{"compound": "SnPtS2Se2", "space_group": "P2/m", "method": "GLLB-SC", "calculated smallest direct gap [eV]": 0.725}
{"compound": "ordered In0.5Al0.5P", "space_group": "P3m1", "method": "B3LYP", "calculated widest gap near the Fermi level [eV]": 2.813, "calculated gap between filled and empty levels [eV]": 2.813, "observed": "In0.5Al0.5P (zincblende random alloy, F-43m): smallest direct gap = 2.6 eV (film, low-temperature optical absorption)"}
{"compound": "Co9Cu(010) slab", "space_group": "Amm2", "system": "18.8 Å film", "method": "LDA", "remark": "doubtful: it includes the strain energy of another functional's geometry", "surface energy [J/m2]": 3.83}
{"compound": "MoVS4", "space_group": "P-6m2", "method": "LDA", "density of states within about 0.4 eV of the Fermi level [states/eV per atom]": 0.404, "largest spin moment on one atom [μB]": 0.010, "spin polarisation near the Fermi level [%]": -10.74}
{"compound": "ordered Ge0.4Si0.6(001) slab", "space_group": "C2/m", "system": "5.4 Å film, hydrogen-capped", "method": "r²SCAN", "ionization potential [eV]": 5.44}
{"compound": "Ba2CaPbGe4O12", "space_group": "I4/mmm", "method": "MACE-MPA-0 (machine-learned potential)", "bulk modulus [GPa]": 158}
{"compound": "W2MoPtTe8", "space_group": "Pm", "method": "PBE+D3(BJ)", "calculated band gap [eV]": 0.00}
{"compound": "rock salt yttrium monoantimonide(001) slab", "space_group": "Fm-3m", "system": "9.2 Å film", "method": "PBE", "density of states within about 0.2 eV of the Fermi level [states/eV per atom]": 0.132}
{"compound": "cubic Laves phase YIr2", "system": "neutral Va_Ir defect, 24-atom cell", "method": "r²SCAN", "density of states within about 0.4 eV of the Fermi level [states/eV per atom]": 0.683}
{"compound": "ordered W0.5Mo0.5", "space_group": "P21/m", "method": "AM05", "density of states within about 0.2 eV of the Fermi level [states/eV per atom]": 0.530, "mean Fermi velocity [10⁵ m/s]": 7.210}
{"compound": "LaNbO4", "space_group": "I41/a", "system": "(001) surface, 11.5 Å film", "method": "vdW-DF2", "surface energy [J/m2]": 0.87}
{"compound": "ordered Ge1.5Sn1.5N4", "space_group": "C2", "method": "PBEsol", "bulk modulus [GPa]": 112}
{"compound": "RhCo4", "space_group": "Immm", "system": "(010) surface, 7.0 Å film", "method": "PBEsol", "work function [eV]": 4.76}
{"compound": "CoFe", "system": "(110) film, about 10 Å thick, with Al for the outermost Fe", "method": "PBE", "magnetic moment [μB/atom]": 1.43}
{"compound": "2H-WS2", "space_group": "P63/mmc", "system": "Sb substituting for S, under +2.4% of biaxial strain in the (0001) plane, 1 in 16", "method": "PBE+D3(BJ)", "remark": "doubtful: the moment doesn't fit the electron count, so bands are partly filled on this k-mesh", "net spin moment of the cell [μB]": 0.671, "largest spin moment on one atom [μB]": 0.090}
{"compound": "Sb2SeSI2", "space_group": "Pmc21", "method": "LDA", "remark": "doubtful", "hole mass (harmonic mean over directions) [m_e]": 0.727}
{"compound": "ordered In2S2.5Se0.5", "space_group": "C2", "system": "Ge_In defect (site 2 of 2), 1 in 16", "method": "r²SCAN", "calculated widest gap near the Fermi level [eV]": 0.468, "calculated gap between filled and empty levels [eV]": 0.000}
{"compound": "As2Se3 (diarsenic triselenide)", "space_group": "C2/m", "system": "sheet, 1 layer", "method": "PBE+D3(BJ)", "mean distance to the nearest neighbour [Å]": 2.520, "height between the outermost atoms [Å]": 5.759, "lattice constant a [Å]": 3.737, "lattice constant b [Å]": 9.399}
{"compound": "TaAs (tantalum monoarsenide)", "space_group": "I41md", "system": "(100) slab, 3.5 Å film", "method": "PBEsol", "electron affinity [eV]": 4.88}
{"compound": "tetragonal germanium disulphide(110) slab", "space_group": "I-42d", "system": "11.8 Å film", "method": "HSE06@PBE", "electron affinity [eV]": 4.24}
{"compound": "TaNbAsP(010) slab", "space_group": "Pc", "system": "14.3 Å film", "method": "RPBE", "remark": "doubtful: the gap is so narrow that the bands may be crossed or inverted", "calculated band gap [eV]": 0.04}
{"compound": "ordered Mg0.5Zn0.5O(110) slab", "space_group": "P4/mmm", "system": "8.5 Å film", "method": "PBEsol", "surface energy [J/m2]": 0.87}
{"compound": "α-quartz germanium(IV) oxide(0001) slab", "system": "11.2 Å film", "method": "r²SCAN", "ionization potential [eV]": 8.67}
{"compound": "AgAu3In4N4I4", "space_group": "C2", "method": "PBE", "volume [Å³/atom]": 25.2}